LDA run on ordered Zr₀.₅Ti₀.₅Si (P2₁/m) finished: electronic DOS in a window of about ±0.2 eV centered on the Fermi energy = 0.293 states/eV per atom
PBEsol run on ordered Ge₀.₅Si₀.₅O₂ (Cmmm), F_O (next to 1 Ge and 2 Si), 1 in 16 finished: a-axis length = 6.080 angstrom, lattice constant b = 6.297 angstrom, c lattice constant = 2.841 angstrom, doped-site bond distance d_avg, averaged over the 3 nearest neighbours = 2.050 angstrom, per-atom volume change ΔV/V0 = 4.103 %
HSE06@PBE run on cubic AlP finished: calculated width of the largest electronic gap close to EF = 2.335 eV, calculated highest occupied to lowest unoccupied eigenvalue gap = 2.335 eV; vs experiment: band gap 2.45 eV (300 K, indirect absorption edge)
r²SCAN run on PdCoO₂ delafossite(112̄0) surface, 4.2 Å film finished: workfunction = 4.6 eV; vs experiment: PdCoO2 (R-3m): work function 7.8 eV (single crystal, (0001) face, scanning tunnelling microscopy)
r²SCAN run on La₅Sn₃ (P6₃/mcm), Hᵢ (q = 0), 32-atom cell, La-rich finished: formation energy E_f = -1.0 eV
LDA run on MnPO₄ (Cmcm) (remark: doubtful: it includes the strain energy of another functional's geometry) finished: E_f = -2.2 eV/atom
PBEsol run on hcp Ag(0001) surface (P6₃/mmc), 7.1 Å film finished: E_surf = 1.0 J m⁻²; vs experiment: Ag (Fm-3m): mean surface energy 1.12 J/m² (polycrystal)
PBE run on In₂Sc₂Cd₂O₇N (Pm), middle pair finished: cell spin magnetic moment = 2 Bohr magnetons, largest atomic spin magnetic moment = 0.634 Bohr magnetons
r²SCAN run on LiZn₃(0001) surface (P6₃/mmc), 8.6 Å film finished: workfunction = 4.2 eV
BLYP+D3(BJ) run on ordered ZnSe₀.₈Te₀.₂ (I4̄m2) finished: E_f = -0.6 eV/atom
PBEsol run on CuAu-I ordered In₀.₅Ga₀.₅As (P4̄m2), Pb_Ga, 1 in 8 (remark: doubtful) finished: substitution energy E_sub = 1.3 eV
r²SCAN run on ordered HgIn₁.₅Ga₀.₅Se₄ (C2) finished: E_f = -0.6 eV/atom